Q: What does r2SCAN meta-GGA give for Fe13Ge2 (212) (space group P-1)?
A: The surface energy is 2.1 J/m2.

Q: What does r2SCAN meta-GGA give for GdAuTe2 (space group P-421m)?
A: The shear modulus μ is 21 GPa and the Young's modulus E is 55 GPa.

Q: What does r2SCAN+U give for SrMgFe4O7 (space group Cc)?
A: The site magnetic moment (max.) is 3.69 μB, the saturation magnetisation μ_0M_s is 0.00 T and the FM stabilisation energy against the most favourable competing order is -87 meV per magnetic atom.

Q: What does r2SCAN meta-GGA give for MnAu (211) (space group P4/mmm)?
A: The surface energy is 1.3 J/m2.

Q: What does HSE06 hybrid DFT give for α-cristobalite gallium phosphate?
A: The theoretical band gap E_g is 6.6 eV.
As measured, GaPO4 (P3121) has a band gap of 7.1 eV.

Task: estimate the r2SCAN meta-GGA result for ScFe4Al8 (space group I4/mmm).
Answer: magnetic moment per atom 0.5 μB per atom

Q: What does HSE06 hybrid DFT give for Ag2ZrTeO6 (space group R3)?
A: The theoretical minimum direct energy gap is 2.47 eV and the theoretical band gap including spin-orbit coupling is 2.38 eV.

Task: estimate the DFT (PBEsol) result for Zr3V4Fe2 (space group P-1).
Answer: crystal density 7.19 g/cm3, decomposition energy (negative if stable) 1 meV atom⁻¹ and DOS at the Fermi level 0.91 per eV per atom

Task: estimate the G₀W₀@HSE06 with spin-orbit coupling result for arsenopyrite-type RuSbTe (space group P21/c).
Answer: signed inversion gap at the G0W0 level (negative when bands are inverted) 1.22 eV and classification margin from one-shot GW 1.22 eV

Task: estimate the PBEsol+DMFT at 600 K with a fixed double counting, paramagnetic result for Ti6Pd7Al16 (space group Fm-3m).
Answer: theoretical paramagnetic-phase band gap from dynamical mean-field theory 0.0 eV, DMFT mass enhancement 1.15, DMFT Sommerfeld coefficient per mole of formula units 25.5 mJ/(mol K²), instantaneous local moment from dynamical mean-field theory 1.663 μB and long-lived local magnetic moment (DMFT) 0.12 μB

Task: estimate the r2SCAN+rVV10 result for ordered HgTe0.25S0.75 (space group Pmn21).
Answer: magnetic moment per atom 0.0 μB per atom

Q: What does r2SCAN meta-GGA give for ErPdCu4 (space group F-43m)?
A: The V/N is 14 A^3/atom.